Simulation summary

Compound	Symmetry	System	Functional	Remark	Result	measured
AuAgBaS2	C2/m, #12	-	DFT (r2SCAN)	-	a 6.031 Å; lattice parameter b 14.05 Å; length of lattice vector c 5.515 Å	-
delafossite CuInO2	R-3m	Rh substituting for In, 1 in 7	DFT (r2SCAN)	-	a 3.278 Å; length of lattice vector c 17.25 Å; mean dopant-site bond length (CN = 6) 2.068 Å; atomic volume change ΔΩ/Ω0 -2.154 %	-
GaSc3O6	R-3, #148	lead at the scandium position, 1 in 12	DFT (r2SCAN)	-	a 8.844 Å; length of lattice vector c 10.30 Å; mean dopant-site bond length (CN = 6) 2.302 Å; atomic volume change ΔΩ/Ω0 2.232 %	-
CoCr2	I4/mmm, #139	-	DFT (r2SCAN)	-	a 2.423 Å; length of lattice vector c 11.12 Å	-
Pt2AuCu5	I4/mmm	Pd substituting for Cu (next to 8 Cu and 4 Pt), 1 in 20	DFT (r2SCAN)	-	a 5.509 Å; length of lattice vector c 7.051 Å; mean dopant-site bond length (CN = 12) 2.708 Å; atomic volume change ΔΩ/Ω0 0.597 %	-
Fe8Ti3Sc	R3m, #160	manganese at the iron position (site 1 of 4), 1 in 24	DFT (r2SCAN)	doubtful	a 4.867 Å; length of lattice vector c 23.96 Å; mean dopant-site bond length (CN = 6) 2.482 Å; atomic volume change ΔΩ/Ω0 0.330 %	-
Zn3Cd4SeTe6	R3m, #160	-	DFT (r2SCAN)	-	a 4.452 Å; length of lattice vector c 76.81 Å	-
Fe3MoZr2	R-3m, #166	-	DFT (r2SCAN)	-	a 5.093 Å; length of lattice vector c 12.57 Å	-
AgRhF4	P21/c	-	DFT (r2SCAN)	-	a 6.085 Å; lattice parameter b 4.975 Å; length of lattice vector c 5.223 Å	-
ordered MgS0.25Te0.75	Pmn21, #31	-	DFT (r2SCAN)	-	a 8.871 Å; lattice parameter b 7.678 Å; length of lattice vector c 7.196 Å	-
Hg2Zn2SeTe3	R3m	As substituting for Se, 1 in 4	DFT (r2SCAN)	-	a 4.367 Å; length of lattice vector c 43.85 Å; mean dopant-site bond length (CN = 4) 2.443 Å; atomic volume change ΔΩ/Ω0 -0.796 %	-
InPd9Nb2	P4/mmm, #123	cadmium at the palladium position (site 4 of 4), 1 in 18	DFT (r2SCAN)	-	a 3.960 Å; length of lattice vector c 12.10 Å; mean dopant-site bond length (CN = 12) 2.861 Å; atomic volume change ΔΩ/Ω0 1.565 %	-
Rh3Sn	Pm-3m	Zn substituting for Sn, 1 in 8	DFT (r2SCAN)	-	a 3.909 Å; mean dopant-site bond length (CN = 12) 2.728 Å; atomic volume change ΔΩ/Ω0 -1.151 %	-
VLuO4	C2/c, #15	platinum at the lutetium position, 1 in 4	hybrid DFT (HSE06)	-	a 4.952 Å; length of lattice vector c 11.12 Å; mean dopant-site bond length (CN = 8) 2.358 Å; atomic volume change ΔΩ/Ω0 -0.247 %	-
Al9Ir2Ca	P6/mmm, #191	-	DFT (r2SCAN)	-	a 8.125 Å; length of lattice vector c 3.929 Å	-
RhRuTe4	P21/c, #14	-	DFT (r2SCAN)	-	a 6.458 Å; lattice parameter b 6.474 Å; length of lattice vector c 6.473 Å; mass per unit volume 8.767 g cm⁻³; mean nearest-neighbour distance 2.659 Å; angle β between the conventional lattice vectors a and c 90.03 deg	-
ordered HfSe1.25Te0.75	Pm, #6	-	r2SCAN+D3(BJ)	-	a 6.531 Å; lattice parameter b 7.673 Å; length of lattice vector c 6.630 Å	-
thortveitite-type In2Ge2O7	C2/m, #12	selenium at the indium position, 1 in 6	DFT (PBEsol)	-	a 6.681 Å; lattice parameter b 8.911 Å; length of lattice vector c 4.921 Å; atomic volume change ΔΩ/Ω0 0.436 %	-
ordered In0.75Al0.25Sb	C2/m, #12	-	DFT (PBEsol)	-	a 14.21 Å; lattice parameter b 4.178 Å; length of lattice vector c 7.189 Å; mass per unit volume 6.767 g cm⁻³; mean nearest-neighbour distance 2.911 Å; angle β between the conventional lattice vectors a and c 99.32 deg	-
AlTl2F5	Cmcm, #63	mercury at the thallium position, 1 in 8	hybrid DFT (HSE06)	-	a 9.048 Å; lattice parameter b 8.985 Å; length of lattice vector c 7.454 Å; mean dopant-site bond length (CN = 10) 3.014 Å; atomic volume change ΔΩ/Ω0 -0.423 %	-
AgZrHf	P4/nmm, #129	-	DFT (r2SCAN)	-	a 3.139 Å; length of lattice vector c 12.71 Å	-
Cr4WHf	F-43m, #216	-	DFT (r2SCAN)	-	a 6.904 Å	-
SbTe5	P2/m	In substituting for Sb, 1 in 4	DFT (r2SCAN)	-	a 5.754 Å; lattice parameter b 4.272 Å; length of lattice vector c 8.138 Å; mean dopant-site bond length (CN = 6) 3.059 Å; atomic volume change ΔΩ/Ω0 -0.746 %	-
Nb2Ir3Co3	Amm2	-	DFT (r2SCAN)	-	a 4.316 Å; lattice parameter b 5.431 Å; length of lattice vector c 9.408 Å; mass per unit volume 14.14 g cm⁻³; mean nearest-neighbour distance 2.652 Å; avg. distance from Nb to its 12 NNs 2.704 Å	-
V9ZnSi17	C2	-	DFT (r2SCAN)	-	a 13.46 Å; lattice parameter b 7.867 Å; length of lattice vector c 7.806 Å	-
RuTa3	Fm-3m, #225	-	DFT (r2SCAN)	-	a 6.430 Å; mass per unit volume 16.09 g cm⁻³; mean nearest-neighbour distance 2.784 Å; minimum nearest-neighbour distance 2.784 Å	-
β-WP2	-	-	DFT (r2SCAN)	-	a 3.182 Å; lattice parameter b 11.17 Å; length of lattice vector c 4.991 Å	a = 3.164, c = 4.98 Å (orthorhombic Cmc2_1, powder X-ray diffraction, on the paper's own axes)
Ga3Fe	P42/mnm, #136	tantalum at the gallium position (2-fold site), 1 in 24	DFT (PBEsol)	-	a 6.247 Å; length of lattice vector c 6.304 Å; mean dopant-site bond length (CN = 2) 2.471 Å; atomic volume change ΔΩ/Ω0 -0.174 %	-
SnNi5	R32, #155	-	DFT (PBEsol)	-	a 4.412 Å; length of lattice vector c 12.55 Å	-
S	P3221, #154	-	r2SCAN+D3(BJ)	-	a 7.558 Å; length of lattice vector c 4.366 Å	-
TlHf2C MAX phase	-	-	DFT (r2SCAN)	-	a 3.333 Å; length of lattice vector c 14.76 Å	a = 3.32, c = 14.62 Å (MAX phase)
ordered Ga0.4Al0.6N	I4/mmm, #139	indium at the aluminum position (site 1 of 2), 1 in 15	DFT (r2SCAN)	-	a 2.931 Å; length of lattice vector c 20.73 Å; mean dopant-site bond length (CN = 6) 2.183 Å; atomic volume change ΔΩ/Ω0 2.159 %	-